{"formula": "AlB4GaV4", "sg": "Cmmm", "xc": "MACE-MPA-0 (machine-learned potential)", "polycrystalline shear modulus in the Voigt-Reuss-Hill approximation [GPa]": 137.5, "E_Hill [GPa]": 346.0}
{"formula": "Mo3Ta2W2", "sg": "C2/m", "xc": "PET-OMat-S (machine-learned potential)", "polycrystalline shear modulus in the Voigt-Reuss-Hill approximation [GPa]": 95.53, "E_Hill [GPa]": 253.9, "ν_VRH": 0.329, "longitudinal sound speed in the polycrystalline material [km/s]": 5.061, "transverse wave speed c_T in a polycrystalline solid [km/s]": 2.556, "Debye temperature from elastic constants [K]": 335.1}
{"formula": "GeAl2SnO6", "sg": "R3", "xc": "MACE-MPA-0 (machine-learned potential)", "polycrystalline shear modulus in the Voigt-Reuss-Hill approximation [GPa]": 67.15, "E_Hill [GPa]": 174.6, "elastic stiffness c11 [GPa]": 290.2, "elastic stiffness c12 [GPa]": 146.7, "elastic stiffness c13 [GPa]": 66.39, "elastic stiffness c33 [GPa]": 213.7}
{"formula": "AuInN2Sr4", "sg": "Amm2", "xc": "SevenNet-l3i5 (machine-learned potential)", "polycrystalline shear modulus in the Voigt-Reuss-Hill approximation [GPa]": 19.11, "E_Hill [GPa]": 49.46, "ν_VRH": 0.294, "longitudinal sound speed in the polycrystalline material [km/s]": 3.410, "transverse wave speed c_T in a polycrystalline solid [km/s]": 1.841, "Debye temperature from elastic constants [K]": 208.1}
{"formula": "PtS4Sn", "sg": "P-3m1", "xc": "PET-OMAD-S+D3(BJ) (machine-learned potential)", "remark": "doubtful: it relaxed to a cell whose proportions differ from the given one's by over 8%", "polycrystalline shear modulus in the Voigt-Reuss-Hill approximation [GPa]": 32.34, "E_Hill [GPa]": 82.40, "elastic stiffness c11 [GPa]": 172.5, "elastic stiffness c12 [GPa]": 62.61, "elastic stiffness c13 [GPa]": 43.33, "elastic stiffness c33 [GPa]": 45.11}
{"formula": "ordered MoS1.5Se0.5", "sg": "P3m1", "xc": "GFN1-xTB (tight binding)", "remark": "doubtful: it relaxed to a cell whose proportions differ from the given one's by over 8%", "polycrystalline shear modulus in the Voigt-Reuss-Hill approximation [GPa]": 23.56, "E_Hill [GPa]": 61.15, "elastic stiffness c11 [GPa]": 141.8, "elastic stiffness c12 [GPa]": 38.80, "elastic stiffness c13 [GPa]": 10.55}
{"formula": "Co2NiRu", "sg": "P3m1", "xc": "MACE-MPA-0 (machine-learned potential)", "polycrystalline shear modulus in the Voigt-Reuss-Hill approximation [GPa]": 103.6, "E_Hill [GPa]": 266.8, "elastic stiffness c11 [GPa]": 374.4, "elastic stiffness c12 [GPa]": 166.7, "elastic stiffness c13 [GPa]": 102.5, "elastic stiffness c33 [GPa]": 392.2}
{"formula": "O6Pb2TiZr", "sg": "R3m", "xc": "GGA-PBEsol", "polycrystalline shear modulus in the Voigt-Reuss-Hill approximation [GPa]": 33.68, "E_Hill [GPa]": 93.20, "relative energy E_rel (reference: Cm structure) [meV/atom]": -0.87, "ν_VRH": 0.384, "longitudinal sound speed in the polycrystalline material [km/s]": 4.690, "experimental value": "PbZr0.5Ti0.5O3 (alloy): shear modulus = 30 GPa (ceramic, sample possibly porous)"}
{"formula": "BaF6GaLi", "sg": "P-31c", "xc": "SevenNet-0+D3(BJ) (machine-learned potential)", "polycrystalline shear modulus in the Voigt-Reuss-Hill approximation [GPa]": 20.62, "E_Hill [GPa]": 54.31, "elastic stiffness c11 [GPa]": 75.09, "elastic stiffness c12 [GPa]": 33.21, "elastic stiffness c13 [GPa]": 37.28, "elastic stiffness c33 [GPa]": 79.42}
{"formula": "Cd5S7SeZn3", "sg": "P3m1", "xc": "Stillinger-Weber (force field)", "polycrystalline shear modulus in the Voigt-Reuss-Hill approximation [GPa]": 38.40, "E_Hill [GPa]": 97.90, "elastic stiffness c11 [GPa]": 128.2, "elastic stiffness c12 [GPa]": 46.81, "elastic stiffness c13 [GPa]": 42.77, "elastic stiffness c33 [GPa]": 130.8}
{"formula": "CGe6Si5", "sg": "P3m1", "xc": "PET-MAD-S 1.6 (machine-learned potential)", "polycrystalline shear modulus in the Voigt-Reuss-Hill approximation [GPa]": 52.25, "E_Hill [GPa]": 130.3, "elastic stiffness c11 [GPa]": 153.2, "elastic stiffness c12 [GPa]": 56.82, "elastic stiffness c13 [GPa]": 36.67, "elastic stiffness c33 [GPa]": 207.5}
{"formula": "zinc-blende BP", "sg": "F-43m", "xc": "r2SCAN+D3(BJ)", "polycrystalline shear modulus in the Voigt-Reuss-Hill approximation [GPa]": 176.6, "E_Hill [GPa]": 395.6, "elastic stiffness c11 [GPa]": 367.0, "elastic stiffness c12 [GPa]": 76.56, "elastic stiffness c44 [GPa]": 201.3, "experimental value": "shear modulus = 157 GPa (polycrystal, derived from nanoindentation modulus and X-ray bulk modulus), Young's modulus = 324 GPa, C11 = 354 GPa (single crystal, picosecond interferometry at room temperature), C12 = 100 GPa (zincblende, 298 K, Brillouin scattering), C44 = 160 GPa (zincblende, 298 K, Brillouin scattering)"}
{"formula": "ordered InTe0.5S0.5", "sg": "R-3m", "xc": "PET-MAD-S 1.6 (machine-learned potential)", "polycrystalline shear modulus in the Voigt-Reuss-Hill approximation [GPa]": 20.48, "E_Hill [GPa]": 53.90, "elastic stiffness c11 [GPa]": 74.17, "elastic stiffness c12 [GPa]": 37.09, "elastic stiffness c13 [GPa]": 35.49, "elastic stiffness c33 [GPa]": 74.31}
{"formula": "spinel N4Sn3", "sg": "Fd-3m", "xc": "PET-OMat-S (machine-learned potential)", "polycrystalline shear modulus in the Voigt-Reuss-Hill approximation [GPa]": 94.45, "E_Hill [GPa]": 235.2, "elastic stiffness c11 [GPa]": 237.8, "elastic stiffness c12 [GPa]": 112.1, "elastic stiffness c44 [GPa]": 124.1, "ν_VRH": 0.245, "experimental value": "shear modulus = 64 GPa (γ, spinel, nanoindentation)"}
{"formula": "S2TeZn3", "sg": "I-4m2", "xc": "PET-OMAD-S (machine-learned potential)", "polycrystalline shear modulus in the Voigt-Reuss-Hill approximation [GPa]": 28.47, "E_Hill [GPa]": 74.49, "elastic stiffness c11 [GPa]": 116.9, "elastic stiffness c12 [GPa]": 28.25, "elastic stiffness c13 [GPa]": 52.13, "elastic stiffness c33 [GPa]": 84.28}
{"formula": "BaTe", "sg": "Fm-3m", "case": "lattice parameters set to EuTe values", "xc": "MACE-MPA-0 (machine-learned potential)", "polycrystalline shear modulus in the Voigt-Reuss-Hill approximation [GPa]": 26.31, "E_Hill [GPa]": 70.39, "elastic stiffness c11 [GPa]": 185.3, "elastic stiffness c12 [GPa]": 15.71, "elastic stiffness c44 [GPa]": 8.66, "ν_VRH": 0.338}